Calculated properties

According to DFT-HSE06, Ba₂BiTaO₆ (#12) (-3% uniaxial strain along [010]) has a calculated bandgap energy of 3.3 eV. Experiment gives Ba2BiTaO6 (R-3) a band gap of 3.2 eV (film, 40 nm, optical absorption).
According to B1WC, As4TeO7 (P-1) has a calculated bandgap energy of 2.6 eV.
According to HSE06+D3(BJ), As₄SO₇ (#2) (at 3 GPa) has a calculated bandgap energy of 3.8 eV.
According to LDA+SOC, Sr2Ti2Sb2OF2 (I4/mmm) (+2% biaxial strain in the (001) plane) has a calculated bandgap energy of 0.0 eV.
At the rev-vdW-DF2 level, BPH₅Br (#36) shows a calculated bandgap energy of 4.6 eV.
According to MS1, CoNi2Li (P4/mmm) has a calculated bandgap energy of 0.0 eV.
According to GW (G0W0@HSE06), AsSe2 (C2/m) has a calculated bandgap energy of 1.2 eV.
According to r²SCAN50, BaNiO₂ (#63) (+0.8% biaxial strain in the (100) plane) has a calculated bandgap energy of 6.7 eV.
According to DFT-r2SCAN, NbW₄Mo₂ (#8) has a calculated bandgap energy of 0.0 eV.
According to DFT (LDA), RbAlS₂ (#15) has a calculated bandgap energy of 3.3 eV.
At the MS-B86bl level, Rb₂LaReN₄ (#82) shows a calculated bandgap energy of 2.2 eV.
At the DFT-HSE06 level, Ba₂SnO₂S₂ (#11) shows a calculated bandgap energy of 3.4 eV.
According to DFT-HSE06, Bi₃NbO₇ (#20) (+2.4% biaxial strain in the (010) plane, other dimensions held) has a calculated bandgap energy of 3.0 eV.
According to DFT-r2SCAN, BaNbF₆ (#225) (on the lattice of SrNbF6) has a calculated bandgap energy of 0.0 eV.
At the DFT-HSE06 level, Mn₂Al (#139) (-1% biaxial strain in the (110) plane) shows a calculated bandgap energy of 0.0 eV.
At the TM level, Y₆ScInN₈ (#10) (+1.6% uniaxial strain along [100]) shows a calculated bandgap energy of 0.5 eV.